Compound  Symmetry  Case  Method  Remark  Result  experiment
hexagonal Au-Zn compound AuZn5  #189  -0.5% isotropic strain within the (0001) plane  MACE-MPA-0 (machine-learned potential)  without LO-TO splitting  top optical phonon 158 cm⁻¹  -
ScNbMoGa  P4mm  +1% biaxial strain in the (110) plane  HSE06 hybrid DFT  -  density of states within about 0.2 eV of the Fermi level 0.494 states/eV per atom; mean Fermi velocity 4.268 10⁵ m/s; energy relative to the unstrained cell 1.368 meV/atom; mean in-plane stress, positive in tension 1.313 GPa  -
tetragonal Ba2Sc2P2O  #139  -  r2SCAN meta-GGA  -  density of states within about 0.2 eV of the Fermi level 0.560 states/eV per atom; shear modulus (Hill average) 20.54 GPa; Young's modulus (Hill average) 51.75 GPa; elastic constant C11 131.8 GPa; elastic constant C12 30.31 GPa; elastic constant C13 10.90 GPa  -
cubic SnTiF6 (tin titanium fluoride)  #225  in the SnHfF6 lattice  HSE06 hybrid DFT  -  computed smallest direct gap 4.910 eV  -
cubic Ba2OsInO6 (barium osmium indium oxide)  #225  -  r2SCAN meta-GGA  not the ground state  energy of formation -2.22 eV per atom  -
triclinic BeZnSi2SbP3  #1  -  DFT (PBEsol)  doubtful  mean electronic relative permittivity 12.07; long-wavelength refractive index (mean over directions) 3.474  -
orthorhombic Ba4BiAsO8  #65  -0.75% axial strain in the [100] direction  MACE-MPA-0 (machine-learned potential)  -  lowest optical phonon at the zone centre (negative if imaginary) -50.00 cm⁻¹  -
monoclinic In4NSbPAs  #8  -0.75% axial strain in the [010] direction  r2SCAN meta-GGA  -  computed band gap 0.00 eV  -
Sr3Fe2PbO9  P-3m1  -  HSE06 hybrid DFT  -  computed band gap 0.00 eV  -
tetragonal Cu2CdCl4 (copper cadmium chloride)  #111  -  DFT (PBEsol)  -  computed smallest direct gap 0.754 eV  -
hexagonal LiSrAs (lithium strontium arsenide)  #194  -  PET-OMat-S (machine-learned potential)  -  shear modulus (Hill average) 31.89 GPa; Young's modulus (Hill average) 75.32 GPa; elastic constant C11 90.61 GPa; elastic constant C12 17.27 GPa; elastic constant C13 21.54 GPa; elastic constant C33 58.06 GPa  -
orthorhombic Sr2OI2  #72  +2% (100) biaxial strain, out-of-plane dimension fixed  r2SCAN meta-GGA  -  energy relative to the unstrained cell 5.635 meV/atom; mean in-plane stress, positive in tension 1.337 GPa  -
cubic LaPdSb (lanthanum palladium antimonide)  #216  -  DFT (PBEsol)  without LO-TO splitting  top optical phonon 148 cm⁻¹  -
orthorhombic Ba-Cu-Ag compound BaCuAg  #38  -  r2SCAN meta-GGA  -  volume 27.3 Å³ per atom  -
InGaTe3  Cmc21  +3% uniaxial strain along [100]  PBEsol+D3  -  computed band gap 0.22 eV  -
trigonal AgCuF6 (silver copper fluoride)  #149  +2.4% shear, axes [11-20] and [1-100]  r2SCAN+D4  -  largest spin moment on one atom 1.060 μB; energy relative to the unstrained cell 0.618 meV/atom; shear stress 0.748 GPa  -
chalcopyrite CuBSe2  -  -  HSE06 hybrid DFT  -  computed band gap 2.42 eV  -
HfTaNbAu  F-43m  -  PBEsol+DMFT  -  largest lasting moment of a d shell in the paramagnet 0.078 μB; largest instantaneous moment of a d shell 1.687 μB; mass enhancement of the quasiparticles 1.027  -
tetragonal WFe2ScN (tungsten iron scandium nitride)  #123  -  PET-OMat-S (machine-learned potential)  -  bulk modulus 121 GPa  -
orthorhombic Ba-Pd-Cu compound Ba2PdCu  #38  -  DFT (PBEsol)  -  density of states within about 0.2 eV of the Fermi level 0.677 states/eV per atom; mean Fermi velocity 4.067 10⁵ m/s; shear modulus (Hill average) 13.37 GPa; Young's modulus (Hill average) 34.43 GPa; Drude plasma energy (mean over directions) 3.608 eV; resistivity times mean free path, ρλ (mean over directions) 18.74 10⁻¹⁶ Ω m²  -
cubic Cu3AsS4  #215  +3% isotropic strain within the (111) plane  DFT (PBEsol)  -  computed band gap 0.00 eV  unstrained Cu3AsS4 (Pmn21): band gap = 1.24 eV
Ni2In-type CaH2  P63/mmc  started as Cmcm  PBEsol+D3  -  energy relative to the Pnma structure 36.25 meV/atom  -
rock-salt lead selenide  #225  -3.6% axial strain in the [111] direction  DFT-LDA  without LO-TO splitting  top optical phonon 69 cm⁻¹  unstrained PbSe (NaCl type, Fm-3m): zone-centre TO phonon = 44 cm⁻¹ (77 K)
rhombohedral ordered GaP0.25As0.5Sb0.25  #160  -  PET-OMat-S (machine-learned potential)  -  volume 24.6 Å³ per atom  -
tetragonal Mn-In-Al compound MnInAl2  #139  -  DFT (PBEsol)  -  bulk modulus 103 GPa  -
CdAt2  R-3m  -  PET-MAD-S 1.6+D3(BJ) (machine-learned potential)  -  shear modulus (Hill average) 9.26 GPa; Young's modulus (Hill average) 23.78 GPa; elastic constant C11 34.74 GPa; elastic constant C12 14.73 GPa; elastic constant C13 10.81 GPa; elastic constant C33 26.04 GPa  -
rhombohedral Cr2GaC (chromium gallium carbide)  #160  -  LAK  doubtful: it includes the strain energy of another functional's geometry  energy of formation 0.19 eV per atom  -
orthorhombic ordered Hg0.25Mg0.75S0.25Te0.75  #38  -  HSE06 hybrid DFT  -  computed band gap 1.39 eV  -
NbAgNi4  F-43m  -  DFT (PBEsol)  -  lowest optical phonon at the zone centre (negative if imaginary) 106.0 cm⁻¹  -
AgHTe  P21/m  -  DFT (PBEsol)  -  bulk modulus 28 GPa  -
tetragonal Cs4RbCuO2Te  #123  -  mBEEF  -  computed band gap 1.05 eV  -
trigonal Sr2CaSe3 (strontium calcium selenide)  #164  -  PET-OMAD-S (machine-learned potential)  without LO-TO splitting  top optical phonon 227 cm⁻¹  -